Within HSE, Ag2CdSnBr6 (R3) (with the lattice vectors of Na2CdSnBr6) is found to have a calculated min. direct gap of 3.290 eV.
Within r²SCAN, w-BN (P6_3mc) (-1.2% strain applied along the [11-20] axis) is found to have a volume per atom of 6 Å³ per atom. As measured, unstrained BN (F-43m) has a volume of 5.91 Å³/atom (diffraction).
Within GGA-PBEsol, RbNaCdTe2 (I-4m2) is found to have a lowest Γ-point phonon frequency excluding acoustic modes (imaginary reported as negative) of 45.61 cm^-1.
Within PET-OMat-S (machine-learned potential), Ta10CoRh (I4/mmm) is found to have a formation energy of -0.1 eV/atom.
CaLaRu4P4 (Cmmm) was studied in PET-OMat-S (machine-learned potential), where its volume per atom equals 17 Å³ per atom.
AgAlSnTe4 (I-4) was studied in BEEF-vdW, where its volume per atom equals 35 Å³ per atom.
YCuTe2O8 (P-1) was studied in GGA-PBEsol, where its volume per atom equals 12 Å³ per atom.
Na2InBiI6 (R3) was studied in HSE, where its volume per atom equals 43 Å³ per atom.
HfIn2Ga (I-4m2) was studied in r²SCAN, where its mass density equals 9.725 g cm⁻³, its mean nearest-neighbour (NN) spacing equals 2.931 Å, its lattice constant a equals 4.145 Å, its unit-cell parameter c equals 9.497 Å and its mean bond length between the Ga site and its 12 nearest neighbours equals 3.078 Å.
Zr2TiAg3Zn3In3 (Cmm2) was studied in r²SCAN, where its incompressibility equals 100 GPa.
SiSn (P-6m2) (-1% (0001) biaxial strain) was studied in r²SCAN, where its lowest Γ-point phonon frequency excluding acoustic modes (imaginary reported as negative) equals 50.68 cm^-1, its average κ_L at 300 K equals 62.75 W/mK, its κ_L (⊥ c, 300 K) equals 68.83 W/mK, its κ_L,c(300 K) equals 50.59 W/mK and its orientation-averaged phonon thermal conductivity at 300 K for isotopically pure material equals 73.43 W/mK.
Within SevenNet-l3i5 (machine-learned potential), BaPdGe3 (I4mm) (-3% strain applied along the [110] axis) is found to have a lowest Γ-point phonon frequency excluding acoustic modes (imaginary reported as negative) of 57.78 cm^-1.
Within r²SCAN, YScZn2 (P4/mmm) is found to have a volume per atom of 20 Å³ per atom.
Within r²SCAN, YScTi (I4mm) is found to have a volume per atom of 25 Å³ per atom.
Within LDA, Li2CaMgBr4Cl2 (P1) (-1% strain applied along the [010] axis) is found to have a calculated E_gap of 4.3 eV.
Within r²SCAN, V3PtGeSi3 (P4mm) is found to have a mass density of 7.820 g cm⁻³, a mean nearest-neighbour (NN) spacing of 2.531 Å, a lattice constant a of 3.146 Å, a unit-cell parameter c of 10.83 Å and a mean bond length between the V site and its 14 nearest neighbours of 2.754 Å.